{"formula": "lanthanum lutetium oxide", "sg": "P2₁/m", "xc": "r²SCAN", "calculated band-gap energy [eV]": 4.4, "experimental value": "LaLuO3 (Pnma): optical gap 5.6 eV (at an unstated temperature, on a single crystal)"}
{"formula": "TbMn₆Pb₆", "sg": "P6/mmm", "xc": "GGA-PBE", "formation energy [eV per atom]": 0.2}
{"formula": "lead", "sg": "Fm3̄m", "xc": "GGA-PBEsol", "N(E) within ~0.2 eV of EF [states/eV per atom]": 0.491, "mean Fermi speed [10⁵ m/s]": 14.29, "Hill-averaged shear modulus GH [GPa]": 13.13, "E_Hill [GPa]": 36.08, "stiffness matrix element C11 [GPa]": 56.76, "stiffness matrix element C12 [GPa]": 42.95, "experimental value": "shear modulus 5.59 GPa (cast), Young's modulus 16 GPa (fcc, 298 K), C11 50 GPa (cubic, single crystal, 298 K, adiabatic), C12 41 GPa (fcc, single crystal)"}
{"formula": "HfZr₃N₄", "sg": "C2/m", "case": "uniaxially strained by +2.4% along [100]", "xc": "PET-OMat-S (machine-learned potential)", "average volume per atom [Å^3/atom]": 12}
{"formula": "AlGa3Sb4", "sg": "Cm", "xc": "HSE06@PBE", "calculated smallest valence-to-conduction band gap at the same k-point [eV]": 0.788}
{"formula": "PdAu₃", "sg": "P6̄m2", "xc": "r2SCAN+rVV10", "elastic Debye temperature θD [K]": 179.9}
{"formula": "TaWSe₄", "case": "two-dimensional (2D) nanosheet, uniaxially strained by +4.8% along a shortest lattice vector, transverse dimensions unchanged", "xc": "GGA-PBE", "N(E) within ~0.2 eV of EF [states/eV per atom]": 0.474, "strain energy [meV atom⁻¹]": 22.51, "uniaxial stress (tension positive) [N/m]": 4.348}
{"formula": "BiSbSeTe₂", "sg": "R3m", "case": "under 1.5 GPa pressure", "xc": "PBE+D3(BJ)", "ΔV/V [%]": -3.333}
{"formula": "VNiSi", "sg": "F4̄3m", "xc": "SevenNet-l3i5 (machine-learned potential)", "bulk modulus K [GPa]": 265}
{"formula": "Ga₄P₃As", "sg": "P4̄m2", "xc": "HSE06@PBE", "calculated band-gap energy [eV]": 2.0, "experimental value": "GaP0.75As0.25 (alloy, F-43m): band gap 2.12 eV (300 K, indirect, single-crystal epitaxial film, optical measurement)"}
{"formula": "MnGa4", "sg": "Im-3m", "case": "-3% uniaxial strain along [110]", "xc": "CHGNet 0.3.0 (machine-learned potential)", "average volume per atom [Å^3/atom]": 18}
{"formula": "BaSrHf2O6", "sg": "Imm2", "case": "+1.12% shear strain between [100] and [010]", "xc": "HSE06@PBE", "calculated band-gap energy [eV]": 5.6}
{"formula": "VCr2AlO6", "sg": "R3", "case": "+1% biaxial strain in the (0001) plane", "xc": "HSEsol", "remark": "not the ground state", "maximum spin magnetic moment on a single atom [μ_B]": 2.513}
{"formula": "Pd3AuCu4", "sg": "Pmm2", "case": "-1% uniaxial strain along [001]", "xc": "GGA-PBEsol", "remark": "doubtful", "uniaxial tensile stress (negative in compression) [GPa]": -1.638}
{"formula": "EuAu5", "sg": "P6/mmm", "xc": "MACE-MPA-0 (machine-learned potential)", "formation energy [eV per atom]": -0.4}
{"formula": "α′-Ag₃In", "xc": "SevenNet-0 (machine-learned potential)", "Hill-averaged shear modulus GH [GPa]": 11.79, "E_Hill [GPa]": 33.69, "stiffness matrix element C11 [GPa]": 93.07, "stiffness matrix element C12 [GPa]": 72.27, "stiffness matrix element C44 [GPa]": 12.81, "polycrystalline Poisson's ratio ν (Hill average)": 0.429, "experimental value": "Ag3In (alloy, P63/mmc): Young's modulus 82.3 GPa (303 K, nanoindentation)"}
{"formula": "Hg₂HfZrSi₂", "sg": "P3̄m1", "xc": "GGA-PBE", "average volume per atom [Å^3/atom]": 19}
{"formula": "Li2HfTa", "sg": "Pmm2", "xc": "LDA", "N(E) within ~0.2 eV of EF [states/eV per atom]": 0.618, "mean Fermi speed [10⁵ m/s]": 4.545}
{"formula": "Al2PAs", "sg": "R3m", "case": "+2.4% biaxial strain in the (0001) plane", "xc": "GGA-PBEsol", "strain energy [meV atom⁻¹]": 12.70, "average in-plane normal stress (+ tensile, − compressive) [GPa]": 3.838}
{"formula": "CoIn3", "sg": "P42/mnm", "xc": "AM05", "N(E) within ~0.4 eV of EF [states/eV per atom]": 0.443}
{"formula": "YScAl₂N₄", "sg": "R3̄m", "xc": "r²SCAN", "formation energy [eV per atom]": -1.6}
{"formula": "GeSnSi₄N₈", "sg": "P1", "case": "uniaxially strained by +2.4% along [100]", "xc": "HSE06@PBE", "calculated smallest valence-to-conduction band gap at the same k-point [eV]": 4.279}
{"formula": "TiRu₂IrO₈", "sg": "P2/m", "xc": "GGA-PBEsol", "remark": "doubtful: it includes the strain energy of another functional's geometry", "formation energy [eV per atom]": -1.5}
{"formula": "VPtSSe₃", "sg": "P3m1", "case": "(0001)-plane biaxial strain: +0.8%", "xc": "PBE+D3(BJ)", "(0001) out-of-plane strain [%]": -0.887}
{"formula": "Ge₈SSe₇", "sg": "Cm", "case": "(001)-plane biaxial strain: +1.6%", "xc": "HSE06@PBE", "calculated band-gap energy [eV]": 1.5}
{"formula": "berndtite (tin disulfide)", "sg": "P3̄m1", "xc": "SevenNet-l3i5+D3(BJ) (machine-learned potential)", "average volume per atom [Å^3/atom]": 23}
{"formula": "InGaAl₂N₄", "sg": "P4̄2m", "case": "under 7.5 GPa pressure", "xc": "optB86b-vdW", "calculated smallest valence-to-conduction band gap at the same k-point [eV]": 2.105}
{"formula": "Pb₄CGe₃", "sg": "Amm2", "xc": "MACE-MPA-0 (machine-learned potential)", "Hill-averaged shear modulus GH [GPa]": 15.70, "E_Hill [GPa]": 42.03}
{"formula": "corundum-type In2O3", "sg": "R-3c", "case": "-3% uniaxial strain along [0001]", "xc": "GGA-PBEsol", "lattice parameter along the a axis [Å]": 5.551, "cell parameter along the c axis [Å]": 14.08, "D_calc [g/cm³]": 7.360, "mean nearest-neighbor separation [Å]": 2.123, "minimum first-shell distance around In [Å]": 2.123, "distance from indium to the furthest atom in its first coordination sphere [Å]": 2.250, "experimental value": "unstrained In2O3 (α, corundum, R-3c): a = 5.487, c = 14.51 Å, density 7.3115 g/cm³"}
{"formula": "NiCd₃", "sg": "Pm3̄m", "case": "cell parameters taken from PdCd₃", "xc": "r²SCAN", "net magnetization [μB per atom]": 0.0}
{"formula": "Sr2SnZrO6", "sg": "P4/mmm", "xc": "GGA-PBE", "electron effective mass [m₀]": 0.31}
{"formula": "SnGe", "sg": "P6₃mc", "xc": "AM05", "calculated band-gap energy [eV]": 0.0}